DFT results

Formula & Symmetry & System & experiment & Method & Remark & Result \\
\hline
rock-salt yttrium(III) nitride & Fm$\bar{3}$m & Sr-for-Y substitution (SrY), Sr doping level: 12.5% & - & r²SCAN & - & lattice constant a 4.940 Å; mean distance from the doped site to its 6 nearest neighbours 2.555 Å; change in volume per atom 2.749 % \\
MgNiP & P4/nmm & Ca-for-Mg substitution (CaMg), substituted fraction x = 1/16 & - & r²SCAN & - & lattice constant a 3.788 Å; lattice constant c 5.923 Å; mean distance from the doped site to its 9 nearest neighbours 2.816 Å; change in volume per atom 1.376 % \\
InSiTe$_3$ & - & Ga-for-Si substitution (GaSi) in a sheet, substituted fraction x = 1/6 & - & r²SCAN & - & lattice constant a 7.105 Å; height between the outermost atoms 3.855 Å; mean distance from the doped site to its 4 nearest neighbours 2.537 Å; change in area per atom -0.371 % \\
TiSi$_4$C$_5$ & I$\bar{4}$ & - & - & HSE06 & - & lattice constant a 6.984 Å; lattice constant c 4.436 Å \\
A15 V3Sn & Pm-3n & Pt substituting for Sn, 1 in 8 & - & r²SCAN & - & lattice constant a 4.915 Å; mean distance from the doped site to its 12 nearest neighbours 2.695 Å; change in volume per atom -1.226 % \\
Au4InP10 & R3m & - & - & r²SCAN & - & lattice constant a 7.376 Å; lattice constant c 18.51 Å \\
Ru3Sn7 & Im-3m & Bi substituting for Sn (7-fold site), 1 in 28 & - & r²SCAN & - & lattice constant a 9.413 Å; mean distance from the doped site to its 7 nearest neighbours 2.948 Å; change in volume per atom 0.271 % \\
titanium(IV) oxide-B & - & Er-for-Ti substitution (ErTi) (6-fold site), substituted fraction x = 1/12 & - & PBEsol & - & lattice constant a 12.30 Å; lattice constant b 3.761 Å; lattice constant c 6.590 Å; mean distance from the doped site to its 6 nearest neighbours 2.123 Å; change in volume per atom 2.789 % \\
In3Al4As4Sb3 & Cm & Mg substituting for Al (site 4 of 4), 1 in 12 & - & r²SCAN & - & lattice constant a 7.411 Å; lattice constant b 4.279 Å; lattice constant c 24.91 Å; mean distance from the doped site to its 4 nearest neighbours 2.740 Å; change in volume per atom 0.444 % \\
Sr2AgBi & Fm-3m & - & - & r²SCAN & - & lattice constant a 8.030 Å; density 6.312 g/cm³; mean distance to the nearest neighbour 3.477 Å; shortest distance between two atoms 3.477 Å \\
Y$_3$Ru$_2$Au & P4/mmm & Cu-for-Au substitution (CuAu), substituted fraction x = 1/4 & - & r²SCAN & - & lattice constant a 3.426 Å; lattice constant c 10.51 Å; mean distance from the doped site to its 14 nearest neighbours 3.236 Å; change in volume per atom -0.780 % \\
L12 Pd3Sn & Pm-3m & Zn substituting for Pd, 1 in 24 & - & r²SCAN & - & lattice constant a 4.000 Å; mean distance from the doped site to its 12 nearest neighbours 2.810 Å; change in volume per atom -0.177 % \\
V$_2$Pt$_9$Au & P4/mmm & Co-for-Pt substitution (Co$_\text{Pt}$) (site 4 of 4), substituted fraction x = 1/18 & - & r²SCAN & doubtful & lattice constant a 3.901 Å; lattice constant c 11.81 Å; mean distance from the doped site to its 12 nearest neighbours 2.743 Å; change in volume per atom -0.816 % \\
Si$_6$GeSn$_5$ & Cm & - & - & r²SCAN & - & lattice constant a 11.63 Å; lattice constant b 4.141 Å; lattice constant c 13.93 Å \\
Hf$_2$GaC & R3m & Si-for-Ga substitution (SiGa), substituted fraction x = 1/7 & - & r²SCAN & - & lattice constant a 3.266 Å; lattice constant c 20.96 Å; mean distance from the doped site to its 13 nearest neighbours 3.154 Å; change in volume per atom -0.743 % \\
Ti2Ag & I4/mmm & Cd substituting for Ti, 1 in 18 & - & r²SCAN & - & lattice constant a 2.932 Å; lattice constant c 12.00 Å; mean distance from the doped site to its 12 nearest neighbours 2.906 Å; change in volume per atom 0.611 % \\
laurionite-type SrHOI & - & - & a = 7.729 Å (synchrotron X-ray powder diffraction, on the paper's own axes) & HSE06 & - & lattice constant a 7.760 Å; lattice constant b 4.252 Å; lattice constant c 10.97 Å; density 4.248 g/cm³; mean distance to the nearest neighbour 1.860 Å; shortest distance between two atoms 0.962 Å \\
Ba$_2$CN$_2$BrI & Cm & As-for-N substitution (AsN) (site 1 of 2), substituted fraction x = 1/8 & - & PBEsol & - & lattice constant a 10.39 Å; lattice constant b 4.794 Å; lattice constant c 8.214 Å; mean distance from the doped site to its nearest neighbour 1.782 Å; change in volume per atom 4.881 % \\
Ag$_8$Ge & C2/m & - & - & r²SCAN & - & lattice constant a 9.601 Å; lattice constant b 8.661 Å; lattice constant c 4.147 Å; density 9.981 g/cm³; mean distance to the nearest neighbour 2.885 Å; mean distance from Ge to its 12 nearest neighbours 2.901 Å \\
Rb$_2$Cd$_2$SSe$_2$ & C2/m & - & - & r²SCAN & - & lattice constant a 14.38 Å; lattice constant b 4.375 Å; lattice constant c 8.368 Å \\
SiSn & I-4 & Pb substituting for Si (next to 4 Si), 1 in 15 & - & r²SCAN & - & lattice constant a 9.557 Å; lattice constant c 6.048 Å; mean distance from the doped site to its 4 nearest neighbours 2.653 Å; change in volume per atom 2.770 % \\
iron disilicide (FeSi$_2$) & P4/mmm & As-for-Fe substitution (AsFe), substituted fraction x = 1/8 & - & PBEsol & - & lattice constant a 2.748 Å; lattice constant c 5.123 Å; mean distance from the doped site to its 8 nearest neighbours 2.513 Å; change in volume per atom 5.597 % \\
Ba2Hg & I4/mmm & - & a = 4.2, c = 15.19 Å (Ba2Cd type) & r²SCAN & - & lattice constant a 4.220 Å; lattice constant c 15.43 Å \\
Mo3Pd13 & Amm2 & - & - & r²SCAN & - & lattice constant a 7.643 Å; lattice constant b 7.918 Å; lattice constant c 7.887 Å \\
ZrGe$_2$O$_6$ & C2/c & - & - & r²SCAN & - & lattice constant a 10.24 Å; lattice constant b 9.357 Å; lattice constant c 5.659 Å \\
TiNbGe & P$\bar{6}$2m & - & - & r²SCAN & - & lattice constant a 6.889 Å; lattice constant c 3.602 Å; density 7.181 g/cm³; mean distance to the nearest neighbour 2.613 Å; shortest distance between two atoms 2.515 Å \\
Hf$_2$Zr$_2$Al$_2$C$_5$ & Cm & Si-for-Al substitution (SiAl) (4-fold site), substituted fraction x = 1/6 & - & r²SCAN & - & lattice constant a 5.829 Å; lattice constant b 3.366 Å; lattice constant c 14.98 Å; mean distance from the doped site to its 4 nearest neighbours 1.946 Å; change in volume per atom -0.807 % \\
Sc$_4$Al$_3$N$_7$ & R3m & Se-for-N substitution (SeN) (site 3 of 7), Se doping level: 4.76% & - & r²SCAN & - & lattice constant a 3.085 Å; lattice constant c 52.95 Å; mean distance from the doped site to its 6 nearest neighbours 2.437 Å; change in volume per atom 3.503 % \\
Ti$_4$CuGaN$_2$ & P$\bar{6}$m2 & Au-for-Cu substitution (AuCu), substituted fraction x = 1/4 & - & r²SCAN & - & lattice constant a 2.987 Å; lattice constant c 13.22 Å; mean distance from the doped site to its 12 nearest neighbours 2.875 Å; change in volume per atom 0.991 % \\
Pt$_5$In & P$\bar{6}$2m & Co-for-Pt substitution (CoPt) (next to 3 In and 9 Pt), Co doping level: 3.33% & - & r²SCAN & - & lattice constant a 4.854 Å; lattice constant c 4.678 Å; mean distance from the doped site to its 12 nearest neighbours 2.778 Å; change in volume per atom -0.414 % \\
ordered Cd$_{0.25}$Hg$_{0.75}$Te & I$\bar{4}$2m & - & - & r²SCAN & - & lattice constant a 6.572 Å; lattice constant c 13.15 Å; density 7.160 g/cm³; mean distance to the nearest neighbour 2.844 Å; mean distance from Hg to its 4 nearest neighbours 2.848 Å \\
Cd2SnO4 & Pbam & Se substituting for O (5-fold site), 1 in 16 & - & r²SCAN & - & lattice constant a 5.617 Å; lattice constant b 10.41 Å; lattice constant c 3.240 Å; mean distance from the doped site to its 5 nearest neighbours 2.584 Å; change in volume per atom 6.648 % \\